DFT results

germanium phosphide (GeP) in R3m, No. 160 by HSE06 with spin-orbit coupling where it matters, averaged at 300 K, over all directions → direction-averaged hole mass from HSE06 0.33 m_0
MgY<sub>3</sub>O in Pm-3m, No. 221 by r2SCAN → D<sub>calc</sub> 4.51 g/cm^3, formation energy ΔE<sub>cp</sub> relative to the most competing phases 28 meV/atom, E<sub>coh</sub> per atom 4.69 eV/atom, DOS at the Fermi level 0.45 per eV per atom
Ag2MgSnTe4 in I-4, temperature: 900, carriers: electrons, doping: 19 by phonons at Γ and the response to a field (r2SCAN+rVV10) → DC dielectric constant specified in the AMSET settings 11.3, ħω_po 21 meV
GaZnBa<sub>4</sub>N<sub>4</sub> in C2/m, No. 12, (1 0 1) facet by r2SCAN+rVV10 → work function φ 2.70 eV
tetragonal Ni2SmP2 in #139, (103)-oriented surface, nonmagnetic calculation by r2SCAN → work function φ 3.80 eV
MoTa<sub>2</sub>SnSe<sub>3</sub>S<sub>3</sub> in P6<sub>3</sub>, No. 173 by HSEsol (remark: without LO-TO splitting) → highest Γ-point phonon frequency 405 1/cm
calcium silicon nitride (CaSiN<sub>2</sub>) in Pbca, No. 61, (0 0 1) facet by r2SCAN → VBM depth below vacuum 4.43 eV
AuGe in Cmcm by r2SCAN → rms group velocity of electrons at the Fermi energy 9.61 10⁵ m/s, intraband plasma frequency for a-axis polarisation 7.11 eV, unscreened plasma frequency along b 6.42 eV, ħω_p,c 5.73 eV
WNb<sub>2</sub>Mg<sub>4</sub>O<sub>12</sub> in R-3, No. 148 by r2SCAN → V/N 10.6 Å3/atom
BiPbIn in P6<sub>3</sub>mc, No. 186, (11-20) facet by r2SCAN+rVV10 → surface energy 0.46 J/m2
GaBeB in F-43m, No. 216 by r2SCAN → D<sub>calc</sub> 4.83 g/cm^3, formation energy ΔE<sub>cp</sub> relative to the most competing phases 200 meV/atom, E<sub>coh</sub> per atom 4.13 eV/atom, DOS at the Fermi level 0.04 per eV per atom
Ti<sub>5</sub>Ca<sub>4</sub>N<sub>9</sub> in C2/m, No. 12 by r2SCAN → total magnetic moment per atom 0.00 Bohr magnetons per atom
Sr2PbO4-type manganese orthogermanate by r2SCAN+U → bulk elastic modulus 183 GPa [experiment: Mn2GeO4 (olivine, Pnma): bulk modulus 123 GPa (powder, 300 K, high-pressure synchrotron x-ray diffraction)]
Ti<sub>2</sub>HgCaO<sub>6</sub> in Pmc2<sub>1</sub>, No. 26 by r2SCAN → calculated minimum direct energy gap 2.95 eV
TaTiCrO<sub>6</sub> in P312, No. 149, gap: HSE06, wavelength: 193, thickness: 500 by r2SCAN with independent particles and HSE06's gap, where absorption reaches 1 per μm (remark: by direct transitions alone, 0.07 eV above the indirect gap) → photon energy at α = 1 × 10⁴ cm⁻¹ 3.65 eV
BF3 in R-3c by HSE06+D3 → heat of formation -2.93 eV/atom
chalcopyrite BeCN<sub>2</sub> in I-42d, No. 122, carriers: holes by PBEsol, with the gap widened to HSE06's → electronic dielectric constant with a scissor shift to the HSE06 band gap 4.4, static dielectric constant with the band gap corrected to the HSE06 value 6.7
Nb<sub>16</sub>Ca<sub>12</sub>Ba<sub>3</sub>RbO<sub>48</sub> in Fm-3, No. 202, wavelength: 633, thickness: 10 by r2SCAN → 633 nm reflectivity contrast between light polarizations 0 points, color coordinate difference a* − b* 45
beta-gallium(II) selenide by r2SCAN with independent particles and HSE06's gap, at long wavelengths → long-wavelength birefringence in the independent-particle approximation 0.021, index of refraction n(λ → ∞) at the independent-particle level 2.70 [experiment: GaSe (phase not stated): size of the birefringence 0.35 (at 1000 nm, approximate value), refractive index 2.6 (mid-infrared)]
Ta2VO6 in P42/mnm, temperature: 300, grain: 50, mass of: Ta, mass: 51.0 by Boltzmann equation in r2SCAN+U, with Ta's mass set to 51 (remark: without scattering by spins) → average lattice thermal conductivity at 300 K (BTE, r2SCAN+U) with the atomic mass of one element changed 10.95 W/mK, maximum directional κ<sub>lat</sub> at T = 300 K from the phonon BTE with r²SCAN+U force constants and an artificial mass for one element 11.11 W/mK, smallest principal value of the lattice thermal conductivity tensor at 300 K from the Boltzmann transport equation with r²SCAN+U and a modified mass for one element 10.65 W/mK, ratio of κ<sub>ph</sub> in the most conductive direction to that in the least conductive at 300 K with one element assigned a different mass (BTE, r2SCAN with Hubbard U) 1.04, directionally averaged lattice thermal conductivity of the isotopically pure crystal at 300 K from the Boltzmann transport equation using r²SCAN+U, with an altered atomic mass for one element 10.97 W/mK, κ<sub>lat</sub>(300 K) along the a axis from the BTE with r2SCAN+U force constants and mass substitution on one element 11.11 W/mK
Na2In2Bi2Sb5As in P21/m, temperature: 600, bands: hse06, carriers: electrons, doping: 19 by AMSET without the carriers' screening of phonons (r2SCAN's bands fitted to HSE06's, with spin-orbit coupling) → S (AMSET, n<sub>e</sub> = 10¹⁹ cm⁻³, T = 600 K) -387 uV/K
GaAlF6 in R-3 by r2SCAN → V/N 11.1 Å3/atom
W2Mn3Si in P63/mmc by r2SCAN, with independent particles → optical constant k of the film at 193 nm 2.41, n<sub>film</sub>(193 nm) 1.51, thickness for OD 3 at 193 nm 45 nm
BAs<sub>3</sub>O<sub>6</sub> in P2<sub>1</sub>, No. 4, (1 0 0) facet by r2SCAN → surface energy 0.33 J/m2